| compound | symmetry | system | measured | method | remark | result |
|---|---|---|---|---|---|---|
| V4C3 | C2/m, #12 | - | - | rVV10 | doubtful: it includes the strain energy of another functional's geometry | E_form -0.44 eV atom⁻¹ |
| Mo2IrRh | Cmmm, #65 | - | - | r²SCAN | - | electron-phonon coupling parameter 0.371; average distance an electron travels between collisions at 300 K 12.93 nm |
| Li4OCl2 | I4/mmm, #139 | - | - | PBEsol | - | elastic stiffness constant C33 76.21 GPa; elastic stiffness constant C44 26.90 GPa; Hill-averaged Poisson ratio 0.239; polycrystalline longitudinal sound velocity 6.274 km/s; transverse elastic wave velocity in the polycrystal 3.673 km/s; Debye temperature (elastic) 515.6 K |
| Sc3Ru2Ir | P4/mmm, #123 | - | - | r²SCAN | - | phonon-limited basal-plane resistivity at 300 K 5.354 μΩ·cm; phonon-limited resistivity along the c axis at 300 K 4.785 μΩ·cm; electron-phonon coupling parameter 0.222; average distance an electron travels between collisions at 300 K 18.31 nm |
| SbPO5 | P4/nmm, #129 | - | SbPO5 (C2/c): volume = 12.35 Å³/atom (diffraction) | PBEsol | - | mean atomic volume 11.5 Å³/atom |
| AlRhPdZn | F-43m, #216 | - | - | HSE06 | - | K0 182 GPa |
| Sr2Pd3In | R-3m, #166 | at the lattice parameters of Ca2Pd3In | - | r2SCAN+D3(BJ)-ATM | - | density of states N(E) averaged over approximately EF ± 0.2 eV 0.388 states/eV per atom |
| Pb2Se3S | Fmm2 | - | - | vdW-DF-C09 | - | E_form -0.41 eV atom⁻¹ |
| MgBe2Sb2 | P-3m1, #164 | - | - | PBEsol | doubtful: the cell is unstable against strain in DFT | elastic stiffness constant C11 103.8 GPa; elastic stiffness constant C12 47.31 GPa; elastic stiffness constant C13 33.15 GPa; elastic stiffness constant C33 115.0 GPa; elastic stiffness constant C44 -15.58 GPa |
| ordered Na0.6Li0.4I | Imm2, #44 | - | - | MACE-MPA-0 (machine-learned potential) | - | E_form -1.34 eV atom⁻¹ |
| HfThCl8 | I-4m2, #119 | (110) in-plane biaxial strain of +1.5% | - | r²SCAN | - | ε(0) 16.1 |
| RhIr4Al5 | P4/mmm, #123 | - | - | PET-OMat-S (machine-learned potential) | - | E_form -0.98 eV atom⁻¹ |
| Ta2Ge3 | I4/mmm, #139 | - | - | PET-OMat-S (machine-learned potential) | - | mean atomic volume 16.7 Å³/atom |
| Bi3Tl3Se2STe3 | Cm | - | - | sX-LDA | - | calculated VBM–CBM gap 0.42 eV |
| Ta3Rh | Pm-3n, #223 | - | - | PET-OMAD-S (machine-learned potential) | - | polycrystalline longitudinal sound velocity 4.644 km/s; transverse elastic wave velocity in the polycrystal 2.523 km/s; Debye temperature (elastic) 327.8 K |
| KAuH2 | R-3m, #166 | - | - | PBEsol+D3 | - | mean atomic volume 19.6 Å³/atom |
| Ni2PdCu3P6 | R-3, #148 | - | - | LDA | - | calculated VBM–CBM gap 0.00 eV |
| 3C-AlN | - | (001) in-plane biaxial strain of +1% | unstrained AlN (P63mc): volume = 10.43 Å³/atom (diffraction) | SCAN | - | mean atomic volume 10.5 Å³/atom |
| MgNbCo2 | P4/mmm, #123 | at the lattice parameters of MgNbPt2 | - | HSE06 | - | density of states N(E) averaged over approximately EF ± 0.2 eV 0.370 states/eV per atom |
| BaMg2SeS2 | Immm, #71 | [001] axis strained by +3%, remaining dimensions unchanged | - | PET-OMat-S+D3(BJ) (machine-learned potential) | - | total energy per atom referenced to zero strain 6.479 meV/atom; tension-positive uniaxial stress 2.772 GPa |
| K3Au2Br | P4/mmm, #123 | - | - | r²SCAN | - | calculated VBM–CBM gap 0.66 eV |
| TaCo2In | Fm-3m, #225 | at the lattice parameters of TaRu2In | - | HSE06 | - | magnetization M 0.62 μB per atom |
| SrZrAs2O8 | C2/m, #12 | - | - | rMGGAC | doubtful | CBM effective mass 1.06 m_e |
| PtNi2Zn | I-4m2, #119 | - | - | r²SCAN | - | density of states N(E) averaged over approximately EF ± 0.2 eV 0.728 states/eV per atom; ⟨vF⟩ 3.150 10⁵ m/s; spin polarisation in the vicinity of the Fermi level -64.69 %; maximum local spin moment 0.866 μ_B |